Simulation summary

* HgAu$_2$Cs$_2$ (space group Cm): optB86b-vdW energy of formation -0.25 eV/atom
* SrSiTeO$_6$ (space group P312): r²SCAN, of the electrons alone, at long wavelengths refractive index 1.770, birefringence 0.138
* Ba$_2$GeI$_6$ (space group P31m): r2SCAN electronic permittivity by r2SCAN 4.90
* Sc$_2$Ba$_3$O$_5$Cl$_2$ (space group I4/mmm): HSE06 calculated band gap 5.19 eV
* orthorhombic silicon(IV) sulfide: HSE06 calculated band gap 4.02 eV
* BiB$_3$S$_6$ (space group R3): r²SCAN+rVV10 lowest optical vibration at Γ 66 cm⁻¹, highest vibration at Γ, with the longitudinal shift 982 cm⁻¹
* Ca4P2O (space group I4/mmm): r²SCAN+rVV10 density 2.64 g/cm³, energy above competing phases -42 meV/atom, cohesive energy 4.62 eV/atom
* BeBr2 (space group Ibam): r²SCAN+rVV10 hole mass in the heaviest direction 13.8 mₑ, holes' distance to the next band at their edge 0.55 eV, electrons' least distance to the next band, among the states near their edge 0.12 eV, holes' least distance to the next band, among the states near their edge 0.32 eV, distance from the electrons' edge to the other spin's 0.00 eV, distance from the holes' edge to the other spin's 0.00 eV
* ThLuSb$_2$Te$_2$ (space group P4mm): r²SCAN+rVV10 density 8.82 g/cm³, energy above competing phases -14 meV/atom, cohesive energy 4.79 eV/atom, states at Fermi level 0.22 per eV per atom
* HgBaCs$_2$Sb$_2$ (space group Pmc2$_1$), temperature: 200: Boltzmann equation in PET-OMAD, on a structure that the potential relaxed and DFT didn't share of the lattice thermal conductivity that is tunnelling between modes at 200 K by the Boltzmann equation in a learned potential 13 %, share of the heat-carrying phonons' scattering that is by four-phonon collisions at 200 K by the Boltzmann equation in a learned potential 11 %, free path beyond which half of the heat is carried at 200 K by the Boltzmann equation in a learned potential 11.5 nm
* TaAgOCl$_4$ (space group C2): r²SCAN+rVV10 lowest optical vibration -29 cm⁻¹, highest vibration at Γ, with the longitudinal shift 757 cm⁻¹
* TlMgLi$_2$ (space group F$\bar{4}$3m): r2SCAN density 5.14 g/cm³, cohesive energy 1.99 eV/atom, states at Fermi level 0.275 per eV per atom
* AuNaSe (space group Cmcm): r2SCAN electronic permittivity 5.91
* Li$_3$H$_2$ (space group P$\bar{3}$m1): r2SCAN net moment 0.00 μB/atom
* AuCsO (space group I4/mmm): r²SCAN+rVV10 change of the mean refractive index with pressure 29.04 10⁻³ per GPa, largest stress-optic coefficient 24.8 per TPa, largest acousto-optic figure of merit for longitudinal sound 56.36 10⁻¹⁵ s³/kg, largest Brillouin figure n⁷p²/ρv 370 10⁻⁹ m² s/kg
* MnW$_2$B$_2$ (space group P4/mbm): r2SCAN energy of formation -0.43 eV/atom
* GeAsSe (space group Cmc2$_1$): r²SCAN+D4 with independent particles and HSE06's gap spread of the onset of absorption between polarisations 0.58 eV
* MgCa$_4$Si$_2$N$_6$ (space group C2/m): r2SCAN volume 13.5 Å³/atom
* Ac$_3$Si$_3$F$_2$ (space group Cmcm): r²SCAN+rVV10, from the Fermi surface mean plasma frequency 2.27 eV
* AgFeSe2 (space group Pmc21): r2SCAN net moment 0.00 μB/atom
* TaRuRh2 (space group P4/mmm): r2SCAN density 14.03 g/cm³, energy above competing phases 19 meV/atom, cohesive energy 6.79 eV/atom, states at Fermi level 0.75 per eV per atom
* La$_2$AgSCl$_5$ (space group Pm), temperature: 300: Boltzmann equation in PET-MAD, on a structure that the potential relaxed and DFT didn't mean lattice thermal conductivity at 300 K by the Boltzmann equation in a learned potential 0.89 W/(m K), lattice thermal conductivity in its best direction at 300 K by the Boltzmann equation in a learned potential 1.22 W/(m K), lattice thermal conductivity in its worst direction at 300 K by the Boltzmann equation in a learned potential 0.63 W/(m K), ratio of the best direction's lattice thermal conductivity to the worst's at 300 K by the Boltzmann equation in a learned potential 1.92, mean lattice thermal conductivity with one isotope of each element at 300 K by the Boltzmann equation in a learned potential 0.89 W/(m K), mean width of the phonons, as a share of their frequency, at 300 K by the Boltzmann equation in a learned potential 6.1 %
* BiB$_2$O$_4$F (space group P3$_2$): HSE06 calculated least direct gap 6.02 eV, calculated band gap with spin-orbit coupling 5.09 eV, density 6.12 g/cm³, energy above competing phases -21 meV/atom; vs expt.: band gap 4.43 eV (powder, 295 K, UV-Vis diffuse reflectance)
* OsSbS (space group P2$_1$/c), temperature: 300: Boltzmann equation in PET-MAD, on a structure that the potential relaxed and DFT didn't mean lattice thermal conductivity at 300 K by the Boltzmann equation in a learned potential 28.85 W/(m K), lattice thermal conductivity in its best direction at 300 K by the Boltzmann equation in a learned potential 30.18 W/(m K), lattice thermal conductivity in its worst direction at 300 K by the Boltzmann equation in a learned potential 27.77 W/(m K), ratio of the best direction's lattice thermal conductivity to the worst's at 300 K by the Boltzmann equation in a learned potential 1.09, mean lattice thermal conductivity with one isotope of each element at 300 K by the Boltzmann equation in a learned potential 29.43 W/(m K), mean width of the phonons, as a share of their frequency, at 300 K by the Boltzmann equation in a learned potential 0.3 %
* Au2BrCl (space group Pmma): r²SCAN+rVV10 energy of formation -0.20 eV/atom
* W2MoSe6 (space group P-62m): r2SCAN energy of formation -0.65 eV/atom
* cubic perovskite CsCaBr3 (space group Pm-3m): r2SCAN (remark: without LO-TO splitting) top optical phonon 204 cm-1
* magnesium thioaluminate (space group C2/m): r²SCAN+rVV10 net moment 0.00 μB/atom
* indium tribromide (space group R$\bar{3}$c): r²SCAN+rVV10 net moment 0.00 μB/atom
* Ho2CF2 (space group P-3m1): r2SCAN lattice thermal conductivity in its best direction at 300 K by the Boltzmann equation in r2SCAN 7.67 W/(m K), free path beyond which half of the heat is carried at 300 K by the Boltzmann equation in r2SCAN 28.8 nm, mean lattice thermal conductivity with one isotope of each element at 300 K by the Boltzmann equation in r2SCAN 6.70 W/(m K), share of the heat-carrying phonons' scattering that is by four-phonon collisions at 300 K by the Boltzmann equation in r2SCAN 7 %
* Zn$_2$NaAs$_2$ (space group I4/mmm): rev-vdW-DF2 calculated band gap 0.00 eV
* rutile tantalum(IV) oxide (space group P4$_2$/mnm): r²SCAN+rVV10 ratio of the second-greatest to the greatest of the three principal plasma energies 0.40